formula	symmetry	case	method	remark	result	measured
GeTa4C4Sn	P3m1	strained +3.38% in shear between [11-20] and [1-100]	MS2	-	computed band-gap energy 0.00 eV	-
Pb2ZrHfO6	Fm-3m	-	WC	-	computed band-gap energy 2.35 eV	-
Li7Mn4CoO12	C2	-	GGA-PBEsol	not the ground state	largest local spin magnetic moment μ_spin 3.055 μ_B	-
Al	Im-3m	-	LDA (VWN)	doubtful: it includes the strain energy of another functional's geometry	energy relative to the face-centred cubic (fcc) structure 99.99 meV atom⁻¹	-
ZrSeTe	-	2D slab, +1.5% in-plane biaxial strain	vdW-DF-cx	-	electronic DOS in a window of about ±0.2 eV centered on the Fermi energy 0.163 states/eV per atom; strain energy Es 4.606 meV atom⁻¹; mean in-plane stress (σxx + σyy)/2 (negative in compression) 1.062 N/m	-
BaHg	Pm-3m	-	PBE+D3	-	electronic DOS in a window of about ±0.2 eV centered on the Fermi energy 0.705 states/eV per atom; ⟨vF⟩ 6.576 10⁵ m/s; VRH shear modulus G 14.84 GPa; polycrystalline Young's modulus (Hill) 37.30 GPa; C11 40.49 GPa; C12 18.05 GPa	-
wurtzite GaAs	P63mc	-2.4% uniaxial strain along [1-100]	DFT-LDA	-	strain energy Es 5.051 meV atom⁻¹; applied uniaxial stress (σ > 0 for tension) -2.962 GPa	-
MoVS2Se2	P-6m2	biaxially strained by +0.75% in the (0001) plane	PBE+rVV10L	-	magnetic moment per atom 0.11 μB/atom	-
Mn2Ag4GaSi	R-3m	-	TPSS	-	computed band-gap energy 0.00 eV	-
InGa5Se4S2	Cm	biaxially strained by +3.6% in the (100) plane	PBE+D3	-	directionally averaged hole effective mass (harmonic mean) 0.212 m_e	-
ordered In0.5Ga0.5Se	P-6m2	-	PBEsol+D3(BJ)	-	CBM effective mass 0.09 m_e	-
ordered InP0.4As0.6	R3m	-	PBE+D3	-	computed band-gap energy 0.00 eV	InP0.4As0.6 (alloy, F-43m): band gap = 0.79 eV (film, 77 K, photoluminescence)
Fe7O8	R-3m	-3% uniaxial strain along [0001]	r²SCAN	-	electronic DOS in a window of about ±0.4 eV centered on the Fermi energy 0.605 states/eV per atom; spin polarization around the Fermi energy -28.29 %; largest local spin magnetic moment μ_spin 3.863 μ_B	-
ScSbSeTe2	-	2D slab	revTPSS	-	computed Eg^dir 0.943 eV	-
TaVS2Se2	P3m1	-	DFT-LDA	-	magnetic moment per atom 0.12 μB/atom	-
ZrTiVN3	P3m1	uniaxial [1-100] strain of +0.8%	GGA-PBE	-	electronic DOS in a window of about ±0.2 eV centered on the Fermi energy 0.526 states/eV per atom	-
cubic double perovskite Sr2MgWO6	-	-	GGA-PBEsol	-	cell volume per atom 12.2 A^3/atom	-
Mg4CdZnO6	P-3m1	-	r²SCAN	-	computed Eg^dir 2.795 eV	-
GeS	-	2D slab, +0.75% in-plane biaxial strain	PBE+D3(BJ)	-	strain energy Es 0.941 meV atom⁻¹; mean in-plane stress (σxx + σyy)/2 (negative in compression) 0.516 N/m	-
cubic perovskite SrFeO3	Pm-3m	↑↓↑↓ spin stacking of (111) planes	GGA-PBEsol	-	electronic DOS in a window of about ±0.4 eV centered on the Fermi energy 0.334 states/eV per atom; largest local spin magnetic moment μ_spin 2.775 μ_B	SrFeO3 (Pm-3m): ordered moment = 2.96 μB (for Fe, at 2 K, by neutron diffraction, on a single crystal)
HgO	P3221	-	HSE06@PBE	-	computed Eg^dir 2.357 eV	-
tetragonal SrTiO3	-	biaxially strained by -2% in the (001) plane	GGA-PBE	doubtful	CBM effective mass 0.68 m_e	unstrained SrTiO3 (I4/mcm): electron mass = 1.5 m_e (single crystal, quantum oscillations)
CsAgCrF6	Imma	-	PBE+U	-	magnetic moment per atom 0.00 μB/atom	-
HfZrGe2O8	C222	-	SevenNet-0+D3(BJ) (machine-learned potential)	-	lowest zone-center optical phonon frequency (negative if imaginary) 50.62 cm^-1	-
PtNi3Al4	Cmmm	-	GGA-PBE	doubtful: it includes the strain energy of another functional's geometry	enthalpy of formation -0.71 eV atom⁻¹	-
ordered Hf0.75Zr0.25Se2	I-42m	-	DFT-LDA	-	CBM effective mass 0.16 m_e	-
Sc2Ni2SnTe	R3m	-	PET-OMat-S (machine-learned potential)	-	cell volume per atom 19.2 A^3/atom	-
Pt3NiGeSi3	Pm	+2% uniaxial strain along [100], other dimensions held	MACE-MPA-0 (machine-learned potential)	-	strain energy Es 4.445 meV atom⁻¹; applied uniaxial stress (σ > 0 for tension) 4.622 GPa	-
ordered Mg0.5Zn0.5Se	P3m1	-	GGA-PBE	-	directionally averaged hole effective mass (harmonic mean) 0.367 m_e; VRH shear modulus G 19.63 GPa; polycrystalline Young's modulus (Hill) 52.05 GPa; C11 77.51 GPa; C12 38.30 GPa	-
SiO2	P6_222	biaxially strained by -1.2% in the (10-10) plane	rigid-ion Morse (force field)	-	cell volume per atom 13.7 A^3/atom	unstrained SiO2 (P6222): volume = 13.23 Å³/atom (diffraction)
NaH	Fm-3m	+2% equibiaxial strain in (001), other strain components zero	DFT-LDA	without LO-TO splitting	maximum zone-center phonon frequency (no LO-TO splitting) 573 cm^-1	unstrained NaH (Fm-3m): highest zone-centre phonon = 500.3 cm⁻¹ (powder, zone-centre TO phonon)
ordered ZnS0.5Se0.5	P3m1	biaxially strained by +0.75% in the (0001) plane	GGA-PBEsol	-	cell volume per atom 20.9 A^3/atom	-